trigonal ScInPbBr6 (P312, #149)
functional: HSE06
remark: doubtful: it includes the strain energy of another functional's geometry
formation energy: -1.40 eV per atom

tetragonal FeAlPb (I4mm, #107)
functional: r2SCAN
remark: doubtful: two programs disagree under PBEsol
average DOS within approximately ±0.2 eV of the Fermi level: 0.546 states/eV per atom
mean Fermi velocity ⟨v_F⟩: 5.181 10⁵ m/s
spin polarization around the Fermi energy: -37.75 %
Hill shear modulus: 14.35 GPa
E_Hill: 39.71 GPa
C11: 89.80 GPa

monoclinic AsPTe3 (C2/m, #12)
functional: r2SCAN+D3(BJ)
compression modulus: 36 GPa

V3Nb2 (R-3m)
functional: r2SCAN
average DOS within approximately ±0.2 eV of the Fermi level: 1.616 states/eV per atom

orthorhombic Hf3Nb3N4O6 (Amm2, #38)
functional: PBEsol
remark: doubtful: the average over energy may be far from the value at the Fermi level itself, and can even change the other way
average DOS within approximately ±0.4 eV of the Fermi level: 0.268 states/eV per atom

tetragonal Bi2O2Se (I4/mmm, #139), -1.5% uniaxial deformation along [100]
functional: r2SCAN
m_h* (harmonic average over directions): 0.502 m₀
energy relative to the unstrained structure: 1.665 meV atom⁻¹
σ (uniaxial, tension positive): -1.928 GPa
measured: unstrained Bi2O2Se (I4/mmm): hole mass = 2.41 m_e (single crystal, longitudinal, ARPES)

Au7AgCoSn3 (Imm2)
functional: HSE06
remark: doubtful: it includes the strain energy of another functional's geometry
formation energy: -0.01 eV per atom

orthorhombic Zn8Se5STe2 (F222, #22)
functional: PBEsol
average volume per atom: 19.2 Å^3/atom

orthorhombic Mn2CoSi3 (Cmmm, #65)
functional: PBEsol+SOC
remark: not the ground state
average DOS within approximately ±0.2 eV of the Fermi level: 0.742 states/eV per atom
highest spin magnetic moment among all atomic sites: 1.644 Bohr magnetons
largest orbital moment magnitude on any atom: 0.044 Bohr magnetons

tetragonal PdPtSi2 (P4mm, #99), +0.5% uniaxial deformation along [100]
functional: HSE03
computed E_gap: 0.00 eV

Sc2TaCo (Imm2), +2% biaxial strain in the (010) plane, other dimensions held
functional: PET-OMAD-S (machine-learned potential)
energy relative to the unstrained structure: 10.29 meV atom⁻¹
average in-plane stress (tensile positive): 4.497 GPa

monoclinic C28H16N2 (C2/c, #15), pressurized to 3 GPa
functional: HSE06+D3(BJ)
computed E_gap: 2.00 eV